Computed values

With HSE06@PBE, we obtain for Ta$_{2}$O$_{5}$ (010) (space group No. 65) (6.5 Å thin film) a computed lowest direct bandgap of 4.813 eV. Experimentally, bulk Ta2O5 (Amm2) has a band gap of 4.0 eV (powder, diffuse reflectance).
With HSE06 hybrid DFT, we obtain for Al$_{2}$NP (11$\bar{2}$0) (space group No. 156) (5.2 Å thin film) a computed lowest direct bandgap of 2.534 eV.
Calculations on ordered CdSe$_{0.5}$Te$_{0.5}$ (space group No. 160) with HSE06@PBE yield a computed lowest direct bandgap of 0.880 eV.
With DFT-LDA, we obtain for a 2D form of CdZnCl$_{2}$Br$_{2}$ (space group No. 8) (1-layer-thick film) a computed lowest direct bandgap of 3.603 eV.
With HSE06@PBE, we obtain for the (100) surface of SnSi3 (space group Pmn21) (6.0 Å film, hydrogen-capped) a computed lowest direct bandgap of 2.036 eV.
Calculations on ordered Ga$_{0.75}$In$_{0.25}$N (space group No. 8) with r2SCAN meta-GGA yield a computed lowest direct bandgap of 1.207 eV. Experimentally, Ga0.75In0.25N (alloy, P63mc) has a band gap of 2.55 eV (film, 105 nm, 295 K, optical transmission).
Calculations on cristobalite-like GeSe$_{2}$ (space group No. 122) with r2SCAN meta-GGA yield a computed lowest direct bandgap of 2.097 eV. When GeSe2 (P21/c) is measured, the band gap is 2.5 eV (crystalline).
Calculations on cubic BP (110) (20.8 Å thin film) with HSE06 hybrid DFT yield a computed lowest direct bandgap of 2.283 eV. Experiment gives BP (F-43m) a smallest direct gap of 4.25 eV (film, photo- and electroreflectance).
With HSE06@PBE, we obtain for Al2GaInN4(010) surface (space group Cm) (4.8 Å thick film) a computed lowest direct bandgap of 2.184 eV.
With GGA-PBEsol, we obtain for wurtzite SiC (11$\bar{2}$0) (film thickness: 9.2 Å, termination: H) a computed lowest direct bandgap of 2.682 eV. As measured, bulk SiC (3C, F-43m) has a smallest direct gap of 6.0 eV (298 K).
Calculations on a 2D form of In$_{2}$SSe$_{2}$ (space group No. 8) (number of layers: 2) with HSE06@PBE yield a computed lowest direct bandgap of 1.403 eV.
Calculations on wurtzite ZnO (10$\bar{1}$0) (space group No. 186) (8.5 Å thin film) with HSE06@PBE yield a computed lowest direct bandgap of 2.627 eV. Experimentally, bulk ZnO (P63mc) has a band gap of 3.25 eV (direct).
With HSE06 hybrid DFT, we obtain for yellow-phase CsPbI$_{3}$ (010) (9.5 Å thin film) a computed lowest direct bandgap of 3.499 eV.
With PBE+D4, we obtain for a sheet of InGaS2 (space group R3m) (2 layers) a computed lowest direct bandgap of 1.524 eV.
Calculations on Si-I (110) (film thickness: 17.4 Å, termination: H) with HSE06 hybrid DFT yield a computed lowest direct bandgap of 1.514 eV. When bulk Si (Fd-3m) is measured, the smallest direct gap is 3.4 eV (300 K).
With PBE0@PBE, we obtain for C (space group Ia-3) a computed lowest direct bandgap of 4.310 eV. In the lab, C (diamond, Fd-3m) shows a smallest direct gap of 7.4 eV (single crystal, 300 K, type IIa, optical).
With HSEsol, we obtain for InTe (010) (space group No. 12) (8.9 Å thin film) a computed lowest direct bandgap of 1.157 eV. As measured, bulk InTe (tetragonal TlSe-type, I4/mcm) has a band gap of 0.4 eV (77 K, scanning tunnelling spectroscopy).
Calculations on AlBAs$_{2}$ (11$\bar{2}$0) (space group No. 160) (3.7 Å thin film) with revPBE+D3(BJ) yield a computed lowest direct bandgap of 1.512 eV.
With GGA-PBE, we obtain for the (110) surface of Ba2YTaO6 (space group Fm-3m) (12.0 Å film) a computed lowest direct bandgap of 2.411 eV. Experimentally, bulk Ba2YTaO6 (Fm-3m) has a band gap of 4.6 eV (powder, diffuse reflectance).
Calculations on CdZnSeTe (11$\bar{2}$0) (space group No. 156) (8.7 Å thin film) with HSE06@PBE yield a computed lowest direct bandgap of 2.326 eV.
With LDA (VWN), we obtain for a (11-20) film of GeTe (about 8 Å thick, with Pb for the outermost Ge) a computed lowest direct bandgap of 0.585 eV.
With HSE06@PBE, we obtain for Ba$_{2}$HfO$_{4}$ (001) (space group No. 139) (6.8 Å thin film) a computed lowest direct bandgap of 3.986 eV.
With HSE06@PBE, we obtain for BiSbS$_{3}$ (space group No. 160) a computed lowest direct bandgap of 0.806 eV.
Calculations on ordered Si$_{0.5}$Ge$_{0.5}$ (001) (space group No. 15) (film thickness: 13.9 Å, termination: H) with HSE06@PBE yield a computed lowest direct bandgap of 1.564 eV.
With DFT-LDA, we obtain for Y4SeSTe4(100) surface (space group Imm2) (8.9 Å thick film) a computed lowest direct bandgap of 0.526 eV.
With rVV10, we obtain for a 2D form of AlGa$_{2}$N$_{3}$ (space group No. 42) (1-layer-thick film) a computed lowest direct bandgap of 2.276 eV. Measurements on AlGa2N3 (alloy, P63mc) find a band gap of 4.09 eV (film, photoluminescence peak).
Calculations on matlockite PbFCl (100) (8.1 Å thin film) with revPBE yield a computed lowest direct bandgap of 3.987 eV. In experiments on bulk PbFCl (P4/nmm), the optical gap is 4.59 eV (single crystal, transmission edge).
Calculations on Ga$_{2}$AlAs$_{2}$Sb (100) (space group No. 119) (6.3 Å thin film) with GGA-PBE (remark: doubtful: the gap is so narrow that the bands may be crossed or inverted) yield a computed lowest direct bandgap of 0.611 eV.
Calculations on the (11-20) surface of CuPt-ordered InAlP2 (space group R3m) (6.0 Å film) with DFT-LDA yield a computed lowest direct bandgap of 0.531 eV. Experiment gives In0.5Al0.5P (zincblende random alloy, F-43m) a smallest direct gap of 2.6 eV (film, low-temperature optical absorption).
Calculations on Si$_{5}$CGe$_{4}$ (100) (space group No. 44) (7.5 Å thin film) with PBEsol0 yield a computed lowest direct bandgap of 1.083 eV.
With GGA-PBE, we obtain for NaCl-type NaBr (110) (4.2 Å thin film) a computed lowest direct bandgap of 3.921 eV. In the lab, bulk NaBr (Fm-3m) shows a band gap of 7.1 eV.
With LAK, we obtain for NaLaO2 (space group I41/amd) a computed lowest direct bandgap of 3.687 eV.